DFT results

When AgNCO (Cmcm, no. 63) (at 6 GPa) is calculated with r2SCAN+D3(BJ), the calculated electronic band gap is 1.76 eV. When AgNCO (Cmcm) at ambient pressure is measured, the optical gap is 4.0 eV (optical).
When Mg3Lu4Al (P4/mmm, no. 123) (-1.2% biaxial strain in the (001) plane) is calculated with EV93, the calculated electronic band gap is 0.00 eV.